Simulation summary

When periclase (MgO) is calculated with r2SCAN, the ΔE_f is -2.97 eV per atom. In experiments on it, the formation enthalpy is -600 kJ/mol, or -3.11 eV/atom (powder, tabulated experimental enthalpy). When Ba3SrO4 (space group Amm2) is calculated with r2SCAN, the ΔE_f is -2.78 eV per atom. When Se (space group R-3) is calculated with r2SCAN+rVV10, the ΔE_f is 0.02 eV per atom. Experimentally, Se (amorphous) has a formation enthalpy of 1.2 kcal/mol (298 K, glassy). When orthorhombic ErVO3 is calculated with r2SCAN, the ΔE_f is -3.35 eV per atom.